AgInTe2 in #122 by GGA-PBEsol → volume 33 Å³ per atom; vs experiment: volume 33.02 Å³/atom (diffraction)
InGaNAs in #160 by GGA-PBEsol → lowest optical phonon at the zone centre (negative if imaginary) 47.27 cm⁻¹
GaB2As2Sb in I-4m2 by r²SCAN → hole mass (harmonic mean over directions) 0.173 m_e
CsHgBr3 in #221, fixed CsCdBr3 cell by PBE+D3(BJ) → computed band gap 0.0 eV; vs experiment: unstrained CsHgBr3 (trigonal noncentrosymmetric, P32): band gap 3.0 eV (powder, UV-vis diffuse reflectance)
LaZn in #221 by DFT-LDA → volume 24 Å³ per atom; vs experiment: volume 26.37 Å³/atom (diffraction)
PbS in #216 by PET-OMAD-S (machine-learned potential) → formation energy -0.3 eV per atom; vs experiment: PbS (Fm-3m): formation enthalpy -100.4 kJ/mol (298 K)
B2 MgAg in #221, under 5 GPa pressure by GGA-PBEsol → density of states within about 0.2 eV of the Fermi level 0.275 states/eV per atom, mean Fermi velocity 12.98 10⁵ m/s, Drude plasma energy (mean over directions) 8.669 eV, resistivity times mean free path, ρλ (mean over directions) 8.885 10⁻¹⁶ Ω m²
stishovite (SiO2) in #136, under 2 GPa pressure by DFT-LDA → electron effective mass 0.47 electron masses; vs experiment: SiO2 (amorphous): electron mass 0.5 m_e (film, tunnelling effective mass, thermally grown thin oxide, Fowler-Nordheim tunnelling)
rock-salt SrS in Fm-3m, at 4 GPa by GW (G0W0@PBE) → computed band gap 3.9 eV; vs experiment: SrS (rock salt, Fm-3m) at ambient pressure: band gap 4.3 eV (indirect)
sphalerite (ZnS), uniaxial strain ε = +1% along [110] by GGA-PBEsol → bulk modulus 78 GPa; vs experiment: unstrained ZnS (zincblende, F-43m): bulk modulus 75 GPa
Si3GeO8 in #71 by GGA-PBEsol → transverse speed of sound in a polycrystal 6.233 km/s, elastic Debye temperature 1017 K
Heusler ScPd2In by GGA-PBEsol → elastic constant C44 69.59 GPa, Poisson's ratio (Hill average) 0.359, longitudinal speed of sound in a polycrystal 4.617 km/s, transverse speed of sound in a polycrystal 2.163 km/s, elastic Debye temperature 281.6 K
zinc-blende InAs by PET-OMAD-S (machine-learned potential) → shear modulus (Hill average) 26.31 GPa, Young's modulus (Hill average) 67.93 GPa, elastic constant C11 76.65 GPa, elastic constant C12 42.99 GPa, elastic constant C44 35.49 GPa, Poisson's ratio (Hill average) 0.291; vs experiment: shear modulus 28 GPa, Young's modulus 76 GPa (polycrystal), C11 83.29 GPa (single crystal, 293 K), C12 45.3 GPa (cubic ZnS structure), C44 39.6 GPa (single crystal, 300 K), Poisson's ratio 0.3
Be8Se5S3 in I-4m2 by PET-MAD-S 1.6+D3(BJ) (machine-learned potential) → volume 16 Å³ per atom
Ag in Fm-3m, +3% shear strain between [110] and [001] by GGA-PBEsol → density of states within about 0.2 eV of the Fermi level 0.262 states/eV per atom, mean Fermi velocity 14.12 10⁵ m/s, Drude plasma energy (mean over directions) 9.203 eV, resistivity times mean free path, ρλ (mean over directions) 8.356 10⁻¹⁶ Ω m², shear stress 1.117 GPa; vs experiment: unstrained Ag (Fm-3m): plasma energy 8.81 eV
LiHF2 in #140 by GGA-PBEsol → lowest optical phonon at the zone centre (negative if imaginary) -101.1 cm⁻¹
ZrNbCN in #156, fixed VNbCN cell by r²SCAN → resistivity times mean free path, ρλ (in the basal plane) 20.99 10⁻¹⁶ Ω m², resistivity times mean free path, ρλ (along c) 13.72 10⁻¹⁶ Ω m²
GaAlSb2 in #115 by PET-OMAD-S+D3(BJ) (machine-learned potential) (remark: without LO-TO splitting) → highest zone-center phonon 335 cm⁻¹
antifluorite Na2Se in #225, +3% biaxial strain parallel to (001) by PBEsol on HSE06 bands + spin-orbit coupling → electron mobility at 300 K (mean over directions) 89.82 cm²/(V s), electron mobility at 300 K (in the strained plane, on average) 90.54 cm²/(V s), electron mobility at 300 K (normal to the strained plane) 88.36 cm²/(V s)
In3NP2 in #44 by SCAN → computed band gap 0.0 eV
AlB2-type ScB2, under 1.5 GPa pressure by GGA-PBEsol → density of states within about 0.2 eV of the Fermi level 0.305 states/eV per atom, mean Fermi velocity 6.085 10⁵ m/s, Drude plasma energy (mean over directions) 5.692 eV, Drude plasma energy (in the basal plane) 5.824 eV, Drude plasma energy (along c) 5.417 eV, resistivity times mean free path, ρλ (mean over directions) 9.615 10⁻¹⁶ Ω m²
LiPb2Sn in Fm-3m by rev-vdW-DF2 → volume 29 Å³ per atom
TiSiO4 in I-4, on the lattice of GeSiO4 by r²SCAN (remark: doubtful) → hole mass (harmonic mean over directions) 4.650 m_e
WMoCSi in #156 by r²SCAN → volume 13 Å³ per atom
Li3Sb in Fm-3m by PBE0@PBE → computed smallest direct gap 3.796 eV; vs experiment: Li3Sb (Fm-3m): smallest direct gap 3.1 eV (film, optical)
wurtzite CdS by GGA-PBEsol → shear modulus (Hill average) 17.18 GPa, Young's modulus (Hill average) 47.14 GPa, elastic constant C11 85.59 GPa, elastic constant C12 52.50 GPa, elastic constant C13 45.23 GPa; vs experiment: shear modulus 15 GPa (hexagonal, 293 K, polycrystal average from single-crystal data), Young's modulus 42 GPa (hexagonal, polycrystal, 293 K), C11 86.5 GPa (greenockite, single crystal, 298 K), C12 50.4 GPa (wurtzite), C13 51 GPa
TaW2Nb in #216, fixed TaW2Mo cell by PBE+SOC → computed band gap 0.0 eV
NaYO2 in #166 by HSE06@PBE → computed band gap 6.1 eV
HgZnSSe in #160 by GGA-PBEsol → formation energy -0.4 eV per atom
B2 ScCu in #221 by r²SCAN → phonon-limited resistivity at 300 K 23 μΩ cm
zinc-blende SiC, +3% biaxial strain parallel to (110) by HSE06@PBE → computed band gap 2.0 eV; vs experiment: unstrained SiC (β (cubic, diamond-type), F-43m): band gap 2.2 eV
MgGeN2 in R-3m by SevenNet-l3i5 (machine-learned potential) → formation energy -0.4 eV per atom